First-principles data

## orthorhombic Ag4CaP2 (space group Cmmm, orthorhombic)
vdW-DF-C09 results
remark: without LO-TO splitting
ω_max(Γ): 405 cm⁻¹

## rhombohedral Zn6CdTe7 (space group R3m, rhombohedral)
DFT-PBEsol results
remark: without LO-TO splitting
ω_max(Γ): 200 cm⁻¹

## rhombohedral Ga7P4As3 (space group R3m, rhombohedral), on the lattice of Al7P4As3
DFT-r2SCAN results
remark: without LO-TO splitting
ω_max(Γ): 378 cm⁻¹

## rhombohedral IrKS2 (space group R-3m, rhombohedral)
optB88-vdW results
remark: without LO-TO splitting
ω_max(Γ): 338 cm⁻¹

## MgHgSe2 (space group P-4m2)
WC results
remark: without LO-TO splitting
ω_max(Γ): 278 cm⁻¹

## rhombohedral Pb2TlKCl6 (space group R3, rhombohedral)
PET-MAD-S 1.6 (machine-learned potential) results
remark: without LO-TO splitting
ω_max(Γ): 244 cm⁻¹

## monoclinic MoSSe (space group Cm, monoclinic), +0.75% biaxial strain in the (100) plane
rVV10 results
remark: without LO-TO splitting
ω_max(Γ): 407 cm⁻¹
experiment: MoSSe (P3m1): highest zone-centre phonon = 442 cm⁻¹ (film, 1 layer, 10 K, Raman)

## trigonal Sn5Si2C (space group P3m1, trigonal), at 4 GPa
PET-OMAD-S (machine-learned potential) results
remark: without LO-TO splitting
ω_max(Γ): 707 cm⁻¹

## tetragonal SrHN (space group I4mm, tetragonal)
PET-OMAD-S+D3(BJ) (machine-learned potential) results
remark: without LO-TO splitting
ω_max(Γ): 3248 cm⁻¹

## tetragonal AlTi4Ge (space group I422, tetragonal)
DFT-PBEsol results
remark: without LO-TO splitting
ω_max(Γ): 424 cm⁻¹

## monoclinic Ga3AlSe4Te2 (space group Cm, monoclinic)
DFT-r2SCAN results
remark: without LO-TO splitting
ω_max(Γ): 394 cm⁻¹

## Y2ScInN4 (space group P4/mmm), -1.5% biaxial strain in the (001) plane
DFT-PBEsol results
remark: without LO-TO splitting
ω_max(Γ): 485 cm⁻¹

## tetragonal AgBSnO4 (space group I-4, tetragonal)
MACE-MPA-0 (machine-learned potential) results
remark: without LO-TO splitting
ω_max(Γ): 795 cm⁻¹

## tetragonal In4GeS3 (space group I4/mmm, tetragonal)
HSE12 results
remark: without LO-TO splitting
ω_max(Γ): 219 cm⁻¹

## cubic AlCuPtTa (space group F-43m, cubic)
EAM (force field) results
remark: without LO-TO splitting
ω_max(Γ): 220 cm⁻¹

## MgZnO2 (space group P4/mmm), +3% uniaxial strain along [110]
DFT-PBEsol results
remark: without LO-TO splitting
ω_max(Γ): 510 cm⁻¹

## FrYSe2 (space group R-3m), +0.8% uniaxial strain along [11-20]
DFT-HSE06 results
remark: without LO-TO splitting
ω_max(Γ): 202 cm⁻¹

## SrMgLaIn (space group P4mm)
DFT-PBEsol results
remark: without LO-TO splitting
ω_max(Γ): 175 cm⁻¹

## tetragonal GaAl2CuLa (space group I4mm, tetragonal), -3% biaxial strain in the (001) plane
DFT-r2SCAN results
remark: without LO-TO splitting
ω_max(Γ): 301 cm⁻¹

## L10 IrTa, +0.5% uniaxial strain along [100]
DFT (LDA) results
remark: without LO-TO splitting
ω_max(Γ): 186 cm⁻¹

## triclinic Zn4Cd2SeS5 (space group P1, triclinic), +3% uniaxial strain along [001], other dimensions held
DFT-r2SCAN results
remark: without LO-TO splitting
ω_max(Γ): 310 cm⁻¹

## orthorhombic WTa2Si6 (space group C222, orthorhombic)
DFT-HSE06 results
remark: without LO-TO splitting
ω_max(Γ): 441 cm⁻¹

## rhombohedral Ge3Si11 (space group R3m, rhombohedral), +2.4% uniaxial strain along [1-100], other dimensions held
DFT-PBEsol results
remark: without LO-TO splitting
ω_max(Γ): 485 cm⁻¹

## monoclinic AgYO2 (space group C2/m, monoclinic)
r²SCAN+D3(BJ)-ATM results
remark: without LO-TO splitting
ω_max(Γ): 615 cm⁻¹

## rutile SnO2 (space group P42/mnm, tetragonal), +1.5% biaxial strain in the (100) plane
DFT-r2SCAN results
remark: without LO-TO splitting
ω_max(Γ): 752 cm⁻¹
experiment: unstrained SnO2 (rutile, P42/mnm): highest zone-centre phonon = 779.2 cm⁻¹ (powder, Raman)

## cubic TlAu2Y (space group Fm-3m, cubic)
DFT-HSE06 results
remark: without LO-TO splitting
ω_max(Γ): 130 cm⁻¹

## trigonal Al4SrBaO8 (space group P-31m, trigonal)
MACE-MPA-0 (machine-learned potential) results
remark: without LO-TO splitting
ω_max(Γ): 911 cm⁻¹

## orthorhombic ZnGeO3 (space group Amm2, orthorhombic), +2.4% uniaxial strain along [010]
DFT-r2SCAN results
remark: without LO-TO splitting
ω_max(Γ): 819 cm⁻¹

## Y2ZrCu3 (space group P-3m1)
PET-OMat-S (machine-learned potential) results
remark: without LO-TO splitting
ω_max(Γ): 159 cm⁻¹

## tetragonal Pb2Mn (space group I4/mcm, tetragonal), +4.5% shear strain between [110] and [001]
DFT-HSE06 results
remark: without LO-TO splitting
ω_max(Γ): 173 cm⁻¹

## cubic Cr3Ge (space group Pm-3n, cubic)
DFT-HSE06 results
remark: without LO-TO splitting
ω_max(Γ): 341 cm⁻¹

## monoclinic Al3Ga2O8 (space group C2/m, monoclinic)
MACE-MPA-0 (machine-learned potential) results
remark: without LO-TO splitting
ω_max(Γ): 705 cm⁻¹